Computed values

At the WC level, a (11-20) film of AuAg (about 9 Å thick ({110} on the underlying cubic axes), with Cd for the outermost Ag) shows a theoretical energy band gap of 0.00 eV. At the PET-MAD-S 1.6 (machine-learned potential) level, the (010) surface of Cd3SSeTe (Cm) (6.5 Å film) shows a surface energy of 0.38 J/m². At the PBE level, the (11-20) surface of layered hexagonal AlN (P63/mmc) (6.6 Å film) shows an electron affinity χ of 2.91 eV. As measured, AlN (P63mc) has an electron affinity of 1.9 eV. At the GFN1-xTB (tight binding) level, V_Pd (q = 0) in cubic Pd (palladium) (Fm-3m, #225) (27-atom cell, μ_i = μ_i(pure element)) shows an E_f of 0.87 eV. When Pd (Fm-3m) is measured, the vacancy formation energy is 1.85 eV (by positron annihilation). According to LDA, Co_Si (next to 1 Ge and 3 Si) in trigonal GeSi2 (P-3m1, #164) (-1.2% (0001) biaxial strain ({111} of the parent cubic lattice), 1 out of 36 replaced) (remark: doubtful: it includes the strain energy of another functional's geometry) has an energy of substitution of 0.97 eV. According to PBE+D3(BJ), a (11-20)-oriented surface of trigonal Al2PAs (P3m1, #156) (5.9 Å thick layer) has a theoretical energy band gap of 1.10 eV. At the PBE level, Pb_Sb (6-fold site) in a sheet of Bi2Sb2S3Te3 (1/4 substitution) (remark: doubtful) shows a net magnetic moment of the simulation cell (spin only) of 0.493 μB and a largest on-site spin moment of 0.034 μB. According to LDA, monoclinic Si6CN7 (Pm, #6) (near configuration) (remark: doubtful: it includes the strain energy of another functional's geometry) has a pair binding energy (negative = bound) of -0.076 eV. According to HSE06@PBE, an ultrathin sheet of monoclinic PtSnS2Se2 (C2/m, #12) (2-layer-thick film) has an E_vac − E_VBM of 5.83 eV. At the PBEsol level, Nb_Hf in tetragonal Au2Hf (I4/mmm, #139) (1/9 substitution) shows an a of 3.507 Å, a unit-cell parameter c of 8.668 Å, an average of the 10 shortest interatomic distances from the doping site of 2.885 Å and a change in average atomic volume of -0.523 %. At the PBE level, Bi_Si in rhombohedral Ru4GeSi3 (R3, #146) (1/12 substitution) shows a theoretical energy of the lowest unoccupied state relative to the highest occupied state of 0.000 eV. At the PET-MAD-S 1.6 (machine-learned potential) level, orthorhombic AuLiPt2Ba4As4 (Imm2, #44) shows a cell volume per atom of 26.5 Å³/atom. According to HSE06@PBE, an ultrathin sheet of monoclinic MoWS2Se2 (Pm, #6) (3-layer-thick film) (remark: doubtful: the step to a band edge, which was taken from another method's bands, may not hold here) has a theoretical energy band gap of 0.65 eV. As measured, MoWS2Se2 (alloy, P63/mmc) has an optical gap of 1.74 eV (nanostructure, UV-Vis absorbance). According to PBEsol, Cd_Sc (q = 0) in rhombohedral AlCdScO4 (R3m, #160) (simulation box of 28 atoms) has a theoretical maximum gap around the Fermi energy of 1.814 eV and a theoretical energy of the lowest unoccupied state relative to the highest occupied state of 0.000 eV. At the MACE-MPA-0 (machine-learned potential) level, a (101)-oriented surface of tetragonal Mo5Ti (P4/mmm, #123) (12.0 Å thick layer) shows a surface energy of 3.07 J/m². At the PBEsol level, a (010)-oriented surface of orthorhombic WTaSi4 (Cmmm, #65) (8.0 Å thick layer) shows an avg. NN distance r_NN of 2.530 Å, a slab thickness between the outermost nuclei of 6.388 Å and a minimum atomic pair distance r_min of 2.509 Å. According to PBE, a (10-10)-oriented surface of WZ aluminum arsenide (10.4 Å thick layer) has an electron affinity χ of 3.62 eV. In the lab, AlAs (F-43m) shows an electron affinity of 3.5 eV (approximate value). At the PBE+D3(BJ) level, monoclinic ZnMg2O3 (C2/m, #12) shows a theoretical energy band gap of 2.63 eV. According to HSE06@PBE, monoclinic Ge5S2Te3 (Cm, #8) has a theoretical energy band gap of 0.72 eV. At the SevenNet-l3i5 (machine-learned potential) level, monoclinic Ge2SiN4 (P2_1/m, #11) shows a cell volume per atom of 12.0 Å³/atom. At the PBEsol level, a (100)-oriented surface of tetragonal AgLi2F6 (P4_2/mnm, #136) (4.7 Å thick layer) shows a work function φ of 8.49 eV. According to PBE, a (11-20)-oriented surface of trigonal ZnCdTe2 (P3m1, #156) (9.0 Å thick layer) has an E_vac − E_VBM of 5.41 eV. At the LDA level, CaBe2Ge2-type Ir2CeSi2 shows a density of states within about 0.4 eV of the Fermi energy of 1.154 states/eV per atom, a degree of spin polarisation around E_F of 10.65 % and a largest on-site spin moment of 0.154 μB. At the r²SCAN+rVV10 level, a (11-20)-oriented surface of rhombohedral GeSi3 (R3m, #160) (11.6-Å-thick slab passivated with hydrogen) shows an E_vac − E_VBM of 4.69 eV. According to PW91, a (11-20)-oriented surface of hexagonal ZnMgNF (P-6m2, #187) (7.0 Å thick layer) has an electron affinity χ of 3.25 eV. At the MACE-MPA-0 (machine-learned potential) level, a neutral Te vacancy (site 1 of 6) in MgZn2Te3 (Cm) (36-atom cell, from the pure elements) shows an E_f of 3.10 eV. According to PBE+D3(BJ), an ultrathin sheet of rhombohedral WSSe (R3m, #160) (4-layer-thick film) (remark: doubtful) has a work function φ of 5.57 eV. At the PBEsol level, HfMn3Fe3Si6 (P2) (remark: not the ground state) shows a cell volume per atom of 12.1 Å³/atom. According to PBEsol, Vac_V (q = 0) in orthorhombic MoVB4 (Pmmm, #47) (simulation box of 24 atoms) has an average nearest-neighbor outward relaxation at the defect site of -0.041 Å and a largest displacement magnitude among host-lattice atoms of 0.052 Å. At the r²SCAN+D3(BJ)+SOC level, an ultrathin sheet of rhombohedral Bi2SSeTe (R3m, #160) (number of layers: 1) shows a theoretical lowest direct band-gap energy E_dir of 0.539 eV. According to r2SCAN, a (11-20)-oriented surface of wurtzite magnesium telluride (P6_3mc, #186) (13.7 Å thick layer) has an electron affinity χ of 2.88 eV. At the MEAM (force field) level, TiNi3Al2 (P-3m1) shows a cell volume per atom of 12.2 Å³/atom.